Crystal, Space group, System, experimental value, Theory, Remark, Atomic volume [Å^3/atom]
PdNiSi2, Pmc21, (100) plane strained biaxially by +2%, -, PBEsol, -, 13
W3TiSi5, Cm, -, -, r2SCAN, -, 14
InLi3O2, Cmme, -, -, MACE-MPA-0 (machine-learned potential), doubtful: it relaxed to a cell whose proportions differ from the given one's by over 8%, 15
Ti2WNiSi4, Pm, -, -, PBEsol, -, 14
MgCdZnO3, P-3m1, -, -, PBEsol, -, 11
4H-silicon carbide, P63mc, (0001) plane strained biaxially by +2.4%, unstrained SiC (R3m): volume 10.33 Å³/atom (diffraction), PBE, -, 11
GaAl2SbAs2, I-4m2, at 6 GPa, -, PBE, -, 24
Ga3As2Sb, P3m1, -, -, PET-OMat-S (machine-learned potential), -, 26